First-principles data

compound & symmetry & case & method & remark & result & observed \\
\hline
tetragonal strontium stannate & - & - & GLLB-SC & - & calculated bandgap energy 4.02 eV & SrSnO3 (Pnma): band gap = 4.0 eV (approximate value) \\
cubic AgNi₄Sn & F4̄3m & - & HSE06 & - & minimum optical phonon frequency ω_min at the Γ point (imaginary modes negative) 82.50 cm^-1 & - \\
Cr4In & I4/m & - & PBEsol+DMFT & - & calculated bandgap energy 0.00 eV & - \\
orthorhombic CrNb₅ & Cmmm & -2.4% biaxial strain in the (010) plane & SevenNet-l3i5 (machine-learned potential) & - & average volume per atom 17.2 Å³ per atom & - \\
trigonal barium disilicide & - & - & r²SCAN+rVV10+SOC & - & average volume per atom 25.2 Å³ per atom & volume = 25.20 Å³/atom (diffraction) \\
tetragonal BeHg₂Se₅Zn₂ & I4̄m2 & - & r²SCAN & - & electron effective mass m* 0.09 m0 & - \\
Cd2OS & Pnma & - & HSE06 & - & calculated bandgap energy 1.07 eV & - \\
ScMg6Y & P4/mmm & - & PET-MAD-S 1.6 (machine-learned potential) & - & average volume per atom 24.4 Å³ per atom & - \\
tetragonal Al₃AsP₂ & P4̄m2 & at 1 GPa & DD-RSH-CAM & - & calculated smallest direct gap 2.186 eV & - \\
orthorhombic ordered W₀.₇₅Mo₀.₂₅ & Cmmm & - & r²SCAN & - & density 16.96 g cm⁻³; average nearest-neighbour interatomic distance 2.735 Å; a-axis length 3.160 Å; b 4.489 Å; c-axis length 8.938 Å; average nearest-neighbor distance at the 14-coordinate Mo site 2.921 Å & - \\
trigonal Al₂BiGa₂P₃ & P3m1 & - & HSE06 & without LO-TO splitting & maximum zone-center phonon frequency (no LO-TO splitting) 433 cm^-1 & - \\
InGa2P2Sb & Imm2 & -2.25% uniaxial strain along [010], other dimensions held & HSE06 & - & calculated bandgap energy 0.99 eV & - \\
TiNbV4 & F-43m & - & r²SCAN & - & electronic density of states near the Fermi level (within about 0.2 eV) 1.938 states/eV per atom; direction-averaged Drude plasma frequency 3.622 eV; direction-averaged ρλ 6.883 10⁻¹⁶ Ω m² & - \\
trigonal CaCd₂Sn₂Sr & P3m1 & - & HSE06 & without LO-TO splitting & maximum zone-center phonon frequency (no LO-TO splitting) 179 cm^-1 & - \\
tetragonal Mn₃CuN (manganese copper nitride) & P4̄m2 & - & HSE12s & - & electronic density of states near the Fermi level (within about 0.4 eV) 0.318 states/eV per atom; largest local spin magnetic moment μ_spin 4.123 μ_B & Mn3CuN (tetragonal, P4/mmm): ordered moment = 1.12 μB (for Mn, Mn III site, approximate) \\
triclinic ordered AgTe₀.₂₅S₁.₇₅ & P1 & +3.6% biaxial strain in the (001) plane & r²SCAN & without LO-TO splitting & maximum zone-center phonon frequency (no LO-TO splitting) 432 cm^-1 & - \\
rhombohedral Cs₂H₉Ni₃Rb & R3̄m & - & HSE06 & - & E_form -0.07 eV/atom & - \\
orthorhombic Hg₇S₃Te₄ & Imm2 & - & GGA-PBEsol & - & K0 47 GPa & - \\
Ag2InGaGeO6 & C2 & - & SCAN & - & average volume per atom 13.6 Å³ per atom & - \\
tetragonal Co₂Ge₂Y & I4/mmm & -1.5% biaxial strain in the (001) plane & GGA-PBEsol & - & average volume per atom 15.0 Å³ per atom & - \\
rhombohedral BaPtSiSr & R3m & - & SCAN & - & average volume per atom 34.1 Å³ per atom & - \\
ReAlSi & P4/nmm & - & GW (G0W0 from r²SCAN) & - & calculated bandgap energy 0.42 eV & - \\
ReB2 & R-3m & +0.8% biaxial strain in the (10-10) plane & r²SCAN & without LO-TO splitting & maximum zone-center phonon frequency (no LO-TO splitting) 872 cm^-1 & - \\
tetragonal Ba₃O₄Pt & I4/mmm & - & BEEF-vdW & without LO-TO splitting & maximum zone-center phonon frequency (no LO-TO splitting) 581 cm^-1 & - \\
La3Bi6SbAs2 & C2/m & -0.5% biaxial strain in the (010) plane & optB88-vdW & - & electronic density of states near the Fermi level (within about 0.4 eV) 0.580 states/eV per atom & - \\
orthorhombic ordered In₀.₂Al₀.₈N & Imm2 & -3% biaxial strain in the (001) plane & PET-MAD-S 1.6 (machine-learned potential) & - & average volume per atom 11.0 Å³ per atom & - \\
tetragonal Al₆Co₄NbTa & I4/mmm & -1% biaxial strain in the (100) plane & r²SCAN & - & c-axis length 19.23 Å; density 7.241 g cm⁻³; average nearest-neighbour interatomic distance 2.489 Å; smallest first-neighbour distance of cobalt 2.418 Å; maximum first-shell Co–neighbour separation r_max 2.464 Å; relative change in the (100) interplanar spacing 0.775 % & - \\
monoclinic MgNiPt₂ & C2/m & - & GGA-PBEsol & - & net magnetic moment μ 0.16 μB/atom & - \\
monoclinic In₂LaN₄Sc & C2/m & - & PET-OMat-S+D3(BJ) (machine-learned potential) & - & K0 135 GPa & - \\
CaMg2P2 & P-3m1 & - & GGA-PBEsol & - & hole effective mass (harmonic mean over directions) 0.328 m0 & - \\
cubic Fe₂Gd & Fd3̄m & - & HSE06 & not the ground state & net magnetic moment μ 3.74 μB/atom & saturation moment per atom = 1.12 μB (C15) \\
Ruddlesden-Popper Fe₂O₆Sr₃ & I4/mmm & +4.5% shear strain between [001] and [110] & PET-OMat-S (machine-learned potential) & not the ground state; without LO-TO splitting & maximum zone-center phonon frequency (no LO-TO splitting) 625 cm^-1 & - \\